We ran LDA on In3AsSb2 in I4/mmm, #139 (-3% (001) biaxial strain) and found that its calculated E_gap is 0.00 eV. When BiSi2TaO8 in I-4m2, #119 is calculated with HSE06@PBE, the calculated E_gap is 3.12 eV. We ran PBE+D3(BJ) on TiMoSe4 in P-6m2, #187 ([0001] axis strained uniaxially by -1%) (remark: doubtful) and found that its D(E) averaged from about 0.2 eV below to about 0.2 eV above EF is 0.234 states/eV per atom. When CuPt-type In0.5Ga0.5P ([0001] axis strained uniaxially by +1.5%) is calculated with revPBE+D3(BJ) (remark: without LO-TO splitting), the highest optical phonon frequency at Γ is 355 cm⁻¹. Experiment gives unstrained In0.5Ga0.5P (alloy, F-43m) a highest zone-centre phonon of 372 cm⁻¹ (infrared transmission). We ran PBEsol on MgF2 in P3121 and found that its mean electronic dielectric constant ε∞ is 1.525, its n_avg (long-wavelength limit, mean over directions) is 1.235 and its ne − no is 0.002. Experimentally, MgF2 (P42/mnm) has a refractive index of 1.378 (at 1000 nm, Kodak Irtran 1) and a size of the birefringence of 0.012 (single crystal, green light, optically positive). Experimentally, MgF2 (rutile, P42/mnm) has an electronic permittivity of 1.9. We ran LDA on Pd2Au2In3Sn in Amm2, #38 ([001] axis strained uniaxially by +1.2%) (remark: doubtful) and found that its strain energy is 0.500 meV atom⁻¹. When MnZn3 in P4/mmm, #123 is calculated with PBE, the unit-cell edge length a is 3.878 Å, the cell parameter along the c axis is 3.663 Å, the crystal density is 7.569 g/cm³, the avg. NN distance rNN is 2.667 Å, the min. Zn–1NN distance is 2.667 Å and the first-shell Zn bond distance (max.) is 2.742 Å. When Ag2GaVTe4 in I-4, #82 ([001] axis strained uniaxially by +3%) is calculated with SevenNet-0 (machine-learned potential), the strain energy is 1.660 meV atom⁻¹ and the σ_uniaxial (tensile > 0) is 0.583 GPa. We ran PBE on LaYSc2O6 in P-6m2, #187 ([1-100] axis strained uniaxially by +3%) and found that its mean strain normal to the load axis is -1.001 %. When orthorhombic SiSe2 in Ibam (+1.5% biaxial strain in the (100) plane) is calculated with r2SCAN+D3(BJ) (remark: without LO-TO splitting), the highest optical phonon frequency at Γ is 502 cm⁻¹. As measured, unstrained SiSe2 (bulk chain structure of edge-sharing tetrahedra, Ibam) has a highest zone-centre phonon of 515 cm⁻¹ (Raman). We ran HSE06@PBE on a sheet of H2CdO2 (-1% biaxial strain in its plane) and found that its electron affinity χ is 1.79 eV. We ran PBE+D3(BJ) on BiSbSe2Te in R3m, #160 and found that its calculated smallest valence-to-conduction band gap at the same k-point is 0.352 eV. Experiment gives BiSbSe2Te (tetradymite solid solution, R-3m) a band gap of 0.3 eV (77 K, scanning tunneling spectroscopy). We ran PBEsol on Ge5Si in P3m1, #156 and found that its volume is 22.4 A^3/atom. We ran TASK on HfZr3Se8 in P-43m and found that its CBM effective mass is 0.56 mₑ. We ran PBEsol on In6Se in R-3m, #166 and found that its calculated E_gap is 0.00 eV. We ran rev-vdW-DF2 on AlB2N3 in P6_3/mmc, #194 and found that its D(E) averaged from about 0.4 eV below to about 0.4 eV above EF is 0.385 states/eV per atom. We ran GFN1-xTB (tight binding) on Ga5AlN6 in P3m1 (-1% biaxial strain in the (0001) plane) and found that its strain energy is 1.744 meV atom⁻¹ and its mean in-plane stress σ∥ (positive = tensile) is -2.217 GPa. We ran PET-OMat-S (machine-learned potential) on MnNiSb6 in C2/m, #12 and found that its heat of formation is -0.08 eV atom⁻¹. When Hf3Ti2Si3 in P6_3/mcm, #193 is calculated with PET-OMAD-S (machine-learned potential), the minimum optical phonon frequency ω_min at the Γ point (imaginary modes negative) is 67.23 cm⁻¹. We ran rigid-ion Morse (force field) on Zr2TiGeO8 in Cm, #8 (+3% (100) biaxial strain) and found that its volume is 13.8 A^3/atom. We ran PBEsol on In5P2As3 in Imm2 and found that its heat of formation is -0.19 eV atom⁻¹. We ran r²SCAN on a two-dimensional structure of PtSe2 (-2% in-plane biaxial strain) and found that its ionisation energy is 5.86 eV. When ZrCrN2 in P4/mmm, #123 is calculated with PBE, the heat of formation is -1.15 eV atom⁻¹. When olivine LiFePO4 (+0.5% (001) biaxial strain) is calculated with PET-OMat-S (machine-learned potential), the volume is 10.8 A^3/atom. In experiments on unstrained LiFePO4 (Pnma), the volume is 10.41 Å³/atom (diffraction). We ran LDA on ScB5N6 in R32, #155 (remark: doubtful: it includes the strain energy of another functional's geometry) and found that its heat of formation is -1.26 eV atom⁻¹. We ran rev-vdW-DF2 on ordered Sc0.75In0.25N in Pmmm, #47 and found that its calculated E_gap is 0.70 eV. When Ta2Nb2WC5 in R-3m, #166 (-1% (0001) biaxial strain) is calculated with PBEsol, the volume is 10.7 A^3/atom. We ran r²SCAN on Au4InBi in R3, #146 and found that its volume is 20.8 A^3/atom. When Cu (+2% (001) biaxial strain) is calculated with EAM (force field), the volume is 11.9 A^3/atom. Measurements on unstrained Cu (Fm-3m) find a volume of 11.49 Å³/atom (180 K, diffraction). When rock-salt GaP in Fm-3m, #225 is calculated with GFN1-xTB (tight binding), the energy relative to zinc blende is 353.5 meV atom⁻¹. When TaNbO5 in C2/m, #12 (external pressure of 1.5 GPa) is calculated with CHGNet 0.3.0 (machine-learned potential), the volume is 14.2 A^3/atom. We ran GFN1-xTB (tight binding) on wurtzite InP in P6_3mc, #186 ([0001] axis strained uniaxially by +2.4%) and found that its volume is 27.0 A^3/atom. In the lab, unstrained InP (F-43m) shows a volume of 25.27 Å³/atom (diffraction).